Calculated properties

* K₂CdSiTe₄ (space group No. 121): r2SCAN meta-GGA lowest q = 0 optical phonon frequency ν_opt (minus sign if imaginary) 45.34 1/cm, relative permittivity ε_r (electronic contribution, averaged over directions) 6.024, zero-frequency electronic refractive index (directional average) 2.454
* Hf₂Ni (space group No. 140): r²SCAN+SOC DOS near E_F (about ±0.2 eV) 0.857 states/eV per atom
* NaAgTe (space group No. 67): GGA-PBEsol polycrystalline shear wave velocity 1.221 km/s, θ_D from the mean sound velocity 130.6 K
* Ga2Al4P3As3 (space group P3m1): r2SCAN meta-GGA lowest q = 0 optical phonon frequency ν_opt (minus sign if imaginary) 48.33 1/cm, Tr(κ_L)/3 at 300 K 43.12 W m⁻¹ K⁻¹, κ_ph(300 K) perpendicular to the c axis 50.40 W m⁻¹ K⁻¹, average lattice thermal conductivity of the isotopically pure crystal at 300 K 43.79 W m⁻¹ K⁻¹
* TlHF₂ (space group No. 166), -1% uniaxial strain along [0001]: PET-MAD-S 1.6 (machine-learned potential) mean atomic volume 19.3 Å^3/atom
* FeSi-type RuSi (space group P213), +3% uniaxial strain along [001], other dimensions held: GGA-PBEsol strain energy 10.48 meV/atom, uniaxial stress σ (positive in tension) 8.519 GPa
* NbTe2Br2 (space group P-1): r²SCAN+D3(BJ) electron band mass 0.85 m₀
* VS (vanadium(II) sulfide) (space group No. 62), +1% biaxial strain in the (001) plane: CHGNet 0.3.0 (machine-learned potential) mean atomic volume 13.6 Å^3/atom [experiment: unstrained VS (Pnma): volume = 14.11 Å³/atom (diffraction)]
* Ca₂HgSSe₂ (space group No. 36): GGA-PBEsol (remark: without LO-TO splitting) maximum zone-center phonon frequency (no LO-TO splitting) 284 1/cm
* SrCaMgS₃ (space group No. 15): GW (G0W0@r²SCAN) computed smallest direct gap 4.727 eV
* BaCdBiBr (space group No. 166): PET-OMAD-S (machine-learned potential) lowest q = 0 optical phonon frequency ν_opt (minus sign if imaginary) 20.40 1/cm
* ordered Sn₀.₂₅Si₀.₂₅Ge₀.₅ (space group No. 156), +3% uniaxial strain along [1-100]: r2SCAN meta-GGA a 4.217 Å, lattice constant c 20.15 Å, calculated density 4.780 g cm⁻³, mean nearest-neighbour distance 2.480 Å, shortest Sn nearest-neighbour distance 2.590 Å, longest Sn–X distance (X = first-shell neighbor) 2.658 Å
* MgCuTe₂ (space group No. 38), on the lattice of MgAgTe2: GGA-PBEsol mean nearest-neighbour distance 2.742 Å, average nearest-neighbor distance at the 7-coordinate Cu site 2.915 Å
* Sr₂Mn₂OTe₂F₂ (space group No. 139), on the lattice of Sr2Mn2OSe2F2: SevenNet-l3i5 (machine-learned potential) lowest q = 0 optical phonon frequency ν_opt (minus sign if imaginary) 69.68 1/cm
* BaAsF (space group Cmcm), +2% biaxial strain in the (001) plane, other dimensions held: HSEsol+SOC strain energy 6.489 meV/atom, average in-plane stress (tensile positive) 2.087 GPa
* BeZn₄SeTe₄ (space group No. 44): r2SCAN meta-GGA enthalpy of formation -0.58 eV atom⁻¹
* RbLiZnO2 (space group I-4m2): GGA-PBEsol static ε_r 14.7
* V₂CuSi (space group No. 123), on the lattice of V2CuAl: HISS computed bandgap 0.00 eV
* pyrochlore indium digermanate: r2SCAN meta-GGA mean atomic volume 10.5 Å^3/atom [experiment: In2Ge2O7 (C2/m): volume = 12.54 Å³/atom (diffraction)]
* Cu₂Al₂SeSTe₂ (space group No. 5), -1.5% uniaxial strain along [010]: GGA-PBEsol strain energy 0.755 meV/atom, uniaxial stress σ (positive in tension) -0.688 GPa
* Rb₂Mg₂AsSb (space group No. 99): HSE06 hybrid DFT computed bandgap 1.70 eV
* Ba₄P₂ClBr (space group No. 10): GGA-PBEsol θ_D from the mean sound velocity 198.9 K
* Hf3NbRh2 (space group P4/mmm): GGA-PBEsol (remark: doubtful) electrical resistivity at 300 K 27.9 μΩ-cm
* InGeTe (space group No. 166): HISS+SOC (remark: doubtful: so small a gap may close between the k-points) computed bandgap 0.02 eV
* LaAlS₂ (space group No. 31): r2SCAN meta-GGA electron band mass 1.60 m₀
* ScAg2Zn (space group Fm-3m): GGA-PBEsol DOS near E_F (about ±0.2 eV) 0.598 states/eV per atom, Fermi velocity averaged over the Fermi surface 5.281 10⁵ m/s, G_VRH 23.92 GPa, VRH-averaged elastic modulus E 66.59 GPa, C11 113.9 GPa, C12 97.11 GPa
* Ca₂AuZn₃ (space group No. 166): PET-MAD-S 1.6 (machine-learned potential) mean atomic volume 19.9 Å^3/atom
* Mg3V2O8 (space group Cmce), +1.2% uniaxial strain along [001]: r2SCAN meta-GGA static ε_r 9.0 [experiment: unstrained Mg3V2O8 (Cmce): static permittivity = 7.9 (ceramic, microwave frequency, sintered at 950 C)]
* AlB2 (space group P6/mmm): r2SCAN meta-GGA mean atomic volume 8.4 Å^3/atom
* Sr₂La₂NaLiS₂Se₄ (space group No. 38): r2SCAN meta-GGA hole effective mass m_h* harmonically averaged over directions 1.078 m₀, maximum zone-centre phonon frequency ω_max of the modelled cell 419.5 1/cm
* ordered Sn₀.₄Si₀.₆ (space group No. 44), at 3 GPa: r2SCAN meta-GGA mean atomic volume 24.6 Å^3/atom
* perovskite potassium tantalum oxide, +1.5% biaxial strain in the (110) plane: PET-MAD-S 1.6 (machine-learned potential) strain energy 6.407 meV/atom, average in-plane stress (tensile positive) 5.274 GPa